Computed values

Calculations on SiGe (P3m1) with GFN1-xTB (tight binding) yield a single-crystal elastic constant C33 of 146.9 GPa and a single-crystal elastic constant C44 of 31.79 GPa.

With HSE06, we obtain for a 2D sheet of Sn3S2Te3Se (remark: doubtful) an ionization potential (IP) of 5.91 eV.

With SevenNet-l3i5 (machine-learned potential), we obtain for ThCrSe3 (Cmcm) a cell volume per atom of 23.4 Å³/atom.

Calculations on chalcopyrite ZnSiAs2 with WC yield a theoretical bandgap of 1.10 eV. Measurements on it find a band gap of 1.7 eV (chalcopyrite, 300 K, direct).

Calculations on AuAlSbCl (R3m) (at 1.5 GPa) with vdW-DF yield a cell volume per atom of 25.6 Å³/atom.

Calculations on In8Se7S (P3m1) (sheared by +2.25% between the [11-20] and [0001] axes) with PBE+D3(BJ) yield an orientationally averaged effective hole mass (harmonic average) of 0.110 m_e, an energy difference ΔE with respect to the unstrained lattice of 0.465 meV atom⁻¹ and a tangential stress of 0.228 GPa.

Calculations on a 2D sheet of CdCl2 with PET-OMat-S (machine-learned potential) yield a mean 2D Young's modulus of 23.83 N/m.

With HSE06@PBE, we obtain for Ca4PdO6 (R-3c) ((0001) plane strained biaxially by -3.6%, remaining dimensions unchanged) a theoretical bandgap of 3.61 eV.

Calculations on Sn3SSeTe (C2) (C2 configuration, 57% heteroatomic pairs) with PBE yield a formation energy per atom of -0.35 eV/atom.

Calculations on AlTaO4 (C2/m) (uniaxial ε_[010] = -2.25%, ε_⊥ = 0) with r²SCAN (remark: doubtful) yield an electron effective mass m* of 1.27 m_e.

With PBE, we obtain for Ge2SiC (R3m) (external pressure of 9 GPa) a cell volume per atom of 14.6 Å³/atom.

Calculations on LaIr3Si2 (P6/mmm) (external pressure of 5 GPa) with r²SCAN yield a cell volume per atom of 16.4 Å³/atom.

With LDA, we obtain for Ga4TeSeS2 (P3m1) a formation energy per atom of -0.53 eV/atom.

With PBEsol, we obtain for TiFeO3 (R3c) a cell volume per atom of 10.1 Å³/atom. In the lab, TiFeO3 (R-3) shows a volume of 10.53 Å³/atom (diffraction).

With PBEsol, we obtain for LaAgHf2O6 (P4/mmm) (remark: doubtful: it includes the strain energy of another functional's geometry) a formation energy per atom of -2.93 eV/atom.

With PBE, we obtain for Ag2CdPb (Fm-3m) a lowest q = 0 optical phonon frequency ν_opt (minus sign if imaginary) of 61.08 1/cm.

With PBEsol, we obtain for Sb4SeS5 (P21/m) an orientationally averaged effective hole mass (harmonic average) of 1.457 m_e.

Calculations on LaLuO3 (P3m1) (+1% biaxial strain in the (0001) plane) with MACE-MPA-0+D3(BJ) (machine-learned potential) yield a cell volume per atom of 14.4 Å³/atom.

With PBE, we obtain for Be3PBi (Pmm2) a formation energy per atom of 0.21 eV/atom.

Calculations on YSc4N5 (I4/m) with PBEsol (remark: doubtful) yield a single-crystal elastic constant C44 of 153.7 GPa, a Hill-averaged Poisson ratio of 0.197, an isotropic aggregate V_P of 9.194 km s⁻¹, a polycrystalline transverse sound velocity of 5.650 km s⁻¹ and a Θ_D (elastic) of 815.3 K.

Calculations on ScGa3N4 (Pm-3m) (+1% biaxial strain parallel to (110)) with GFN1-xTB (tight binding) yield an energy difference ΔE with respect to the unstrained lattice of 1.494 meV atom⁻¹ and an average in-plane stress (tensile positive) of 2.396 GPa.

Calculations on Ge3SiO8 (C2/m) (-2.4% [001] uniaxial strain) with rev-vdW-DF2 yield an orientationally averaged effective hole mass (harmonic average) of 1.419 m_e.

Calculations on Bi4O4TeSe (Cmmm) (+1% [010] uniaxial strain) with r²SCAN yield a cell volume per atom of 19.7 Å³/atom.

Calculations on Ni3Cd3Te4 (Pm) (-1.6% biaxial strain parallel to (010)) with PET-OMat-S (machine-learned potential) yield an energy difference ΔE with respect to the unstrained lattice of 2.402 meV atom⁻¹ and an average in-plane stress (tensile positive) of -1.021 GPa.